We ran r2SCAN+D3(BJ)+SOC on a neutral gold antisite on the tin site (AuSn) in Zr6AuSn2 intermetallic (P31m) (27 atoms per supercell, pure elements as reference) (remark: doubtful: it includes the strain energy of another functional's geometry) and found that its ΔEf is 1.04 eV.
When a neutral titanium antisite on the magnesium site (TiMg) (site 1 of 2) in magnesium tantalum titanium nitride Mg4Ta3TiN8 (R-3m) (32 atoms per supercell) is calculated with HSE06, the near-Fermi-level density of states (DOS, window half-width ≈ 0.4 eV) is 0.231 states/eV per atom.
When the (111) surface of RhIn2 intermetallic (Fm-3m) (slab thickness = 10.9 Å) is calculated with HSE06 (remark: doubtful), the work function Φ is 4.00 eV.
When the (110) surface of W5RuIr4 intermetallic (P4/mmm) (slab thickness = 7.8 Å) is calculated with PBEsol, the surface energy γ is 3.79 J m-2.
We ran vdW-DF3-opt2 on As4CdGaInSi (I-4) and found that its cell volume per atom is 25.1 A^3/atom.
We ran WC on a neutral platinum-site vacancy (VPt) in PtSTe (P2_1/m) (24 atoms per supercell) and found that its near-Fermi-level density of states (DOS, window half-width ≈ 0.4 eV) is 0.381 states/eV per atom.
When the indium gallium antimonide In2GaSb3 (C2/m) is calculated with PBEsol, the cell volume per atom is 25.7 A^3/atom.
We ran r2SCAN on a neutral phosphorus-site vacancy (VP) (next to 2 Ga and 2 In) in ordered In0.75Ga0.25P0.5Sb0.5 (Pm) (32 atoms per supercell, pure elements as reference) and found that its ΔEf is 1.40 eV.
When antimony on the polonium site (SbPo) in CuO6PoRa2 (Fm-3m) (1 in every 4 substituted) is calculated with r2SCAN, the near-Fermi-level density of states (DOS, window half-width ≈ 0.4 eV) is 0.344 states/eV per atom.
When a neutral cobalt-site vacancy (VCo) in CrCoAl5 intermetallic (P4/mmm) (28 atoms per supercell) is calculated with MVS, the near-Fermi-level density of states (DOS, window half-width ≈ 0.4 eV) is 0.322 states/eV per atom, the DOS spin polarization near EF is -3.62 %, the cell spin magnetic moment is 13.77 μ_B and the highest spin magnetic moment among all atomic sites is 3.326 μ_B.
When Mo substituting for Ru (site 4 of 5) in Ru5Co3 (P3m1) (5% Mo) is calculated with HSE06, the near-Fermi-level density of states (DOS, window half-width ≈ 0.4 eV) is 0.545 states/eV per atom, the DOS spin polarization near EF is -12.79 %, the cell spin magnetic moment is 30.41 μ_B and the highest spin magnetic moment among all atomic sites is 2.362 μ_B.
We ran HSE12s on AuAg2Sn intermetallic (P4/mmm) and found that its near-Fermi-level density of states (DOS, window half-width ≈ 0.4 eV) is 0.255 states/eV per atom.
When a sheet of Lu2SnCl2 (P-3m1) (1 layer) is calculated with rev-vdW-DF2, the calculated energy band gap is 0.00 eV.
When ordered W0.5Mo0.5S0.5Se1.5 (Pm) is calculated with PET-OMAD-S+D3(BJ) (machine-learned potential), the E_form is -0.74 eV atom⁻¹.
We ran HSE06 on CsS (P-62m) and found that its calculated energy band gap is 2.59 eV.
We ran r2SCAN on phosphorus on the oxygen site (PO) in nickel germanate (Fd-3m) (1 in every 32 substituted) and found that its cell spin magnetic moment is 31 μ_B and its highest spin magnetic moment among all atomic sites is 1.682 μ_B.
We ran HSE06 on CuAlF6 (R-3) and found that its highest spin magnetic moment among all atomic sites is 1.275 μ_B.
In the lab, GdNbO4 (C2/c) shows an optical gap of 4.93 eV (from a fit that allows for excitons, at an unstated temperature, by diffuse reflectance, on a powder). We ran HSE06 on hydrogen on the oxygen site (HO) (4-fold site) in gadolinium niobate (C2/c) (x_H = 3.12%) and found that its calculated maximum bandgap in the neighbourhood of the Fermi energy is 3.393 eV, its calculated energy gap between occupied and unoccupied states is 1.758 eV, its cell spin magnetic moment is 55 μ_B and its highest spin magnetic moment among all atomic sites is 6.945 μ_B.
We ran HSE06 on TiCoNiCu (P4mm) and found that its near-Fermi-level density of states (DOS, window half-width ≈ 0.2 eV) is 0.208 states/eV per atom, its DOS spin polarization near EF is 10.47 % and its highest spin magnetic moment among all atomic sites is 1.596 μ_B.
We ran PBEsol on the (11-20) surface of ordered Ba0.5Sr0.5Au2 (P6/mmm) (slab thickness = 7.1 Å) and found that its work function Φ is 3.36 eV.
We ran TPSS on arsenic on the tellurium site (AsTe) (site 2 of 3) in molybdenum ditelluride (P-6m2) (x_As = 16.7%) and found that its calculated energy gap between occupied and unoccupied states is 0.000 eV.
When ordered Hf0.5Zr1.5N2O (Amm2) is calculated with MACE-MPA-0 (machine-learned potential), the bulk modulus K is 131 GPa.
We ran r2SCAN on the (10-10) surface of Ba2Ag (P-3m1) (12.3 Å film) and found that its work function Φ is 2.26 eV.
When a neutral vanadium-site vacancy (v_V) in vanadium tin sulfide VSnS4 (P2_1/c) (24 atoms per supercell, pure elements as reference) is calculated with HSE06 (remark: doubtful: it includes the strain energy of another functional's geometry), the ΔEf is 4.31 eV.
When the holmium silver telluride HoAgTe2 (P-42_1m) is calculated with PBEsol, the cell volume per atom is 28.3 A^3/atom.
When the (101) surface of tungsten molybdenum silicide WMo4Si3 (I4/mcm) (slab thickness = 8.7 Å) is calculated with r2SCAN, the average nearest-neighbour interatomic distance is 2.517 Å, the slab thickness d between the centres of the outermost atoms is 7.403 Å and the shortest interatomic distance d_min is 2.476 Å.
We ran HSE12s on a 2D form of zirconium tin selenide ZrSnSe4 (P2_1/m) (1L nanosheet) and found that its calculated Eg (direct) is 1.685 eV.
When a neutral O interstitial in Ba2TiRuO6 (I4/mmm) (30-atom cell, from the pure elements) is calculated with PBEsol, the ΔEf is 2.20 eV.
We ran LDA on AlB2-type vanadium diboride and found that its near-Fermi-level density of states (DOS, window half-width ≈ 0.4 eV) is 0.405 states/eV per atom.
When the (11-20) surface of CsPbBiCl6 (P312) (11.0 Å film) is calculated with HSE06, the surface energy γ is 0.14 J m-2.
When Ga substituting for W in WMoS2Se2 (Pmn21) (1 in 4) is calculated with PBEsol (remark: doubtful: it includes the strain energy of another functional's geometry), the substitution energy is 4.23 eV.
We ran PBEsol on a neutral Ta vacancy in TaZnAl2 (P4/mmm) (32-atom cell) and found that its near-Fermi-level density of states (DOS, window half-width ≈ 0.4 eV) is 0.324 states/eV per atom.